Simulation summary

ZrVAl6 (P4/mmm), +2.25% shear deformation between [110] and [001]; DFT (PBEsol); theoretical band gap 0.00 eV
Ge3Sn3N8 (R3); PET-OMAD-S (machine-learned potential); B0 128 GPa
Mg3NiC4 (Immm); DFT (PBE); DOS near EF (about ±0.2 eV) 0.347 states/eV per atom
SiSn (P3m1), -1.5% biaxial strain in the (0001) plane, other dimensions held; DFT (PBEsol) (remark: doubtful: the gap is so narrow that the bands may be inverted); electron effective mass 0.17 m_e
MgCd2Zn5Se8 (P3m1); DFT (PBE); electron effective mass 0.09 m_e
Ca3ZnF8 (Cmmm); PET-MAD-S 1.6 (machine-learned potential) (remark: without LO-TO splitting); highest Γ-point phonon frequency 409 cm-1
AuSbV2O7 (C2), (001) in-plane biaxial strain of +3%; hybrid DFT (HSE06); theoretical band gap 2.96 eV
ScRuNi2O6 (R3); PET-OMat-S (machine-learned potential) (remark: not the ground state); mean atomic volume 10.9 Å^3/atom
GaP (F-43m), on the lattice of GaAs; DFT (PBE) (remark: doubtful); mean electronic dielectric constant ε∞ 14.16; isotropically averaged refractive index n(λ → ∞) 3.763 [experiment: unstrained GaP (F-43m): electronic permittivity = 9.1 (optical dielectric constant), refractive index = 3.31]
WMo3Te8 (Pmm2), biaxially strained by +1.6% in the (010) plane, cell otherwise fixed; r²SCAN+rVV10; direction-averaged hole mass mh (harmonic mean) 1.234 m_e
germanium dioxide (GeO2) (C2/c); hybrid DFT (HSE06); theoretical band gap 5.58 eV [experiment: GeO2 (rutile, P42/mnm): band gap = 4.68 eV (10 K, optical absorption)]
MnPbO4 (Cmmm); LDA+U (remark: without LO-TO splitting); highest Γ-point phonon frequency 710 cm-1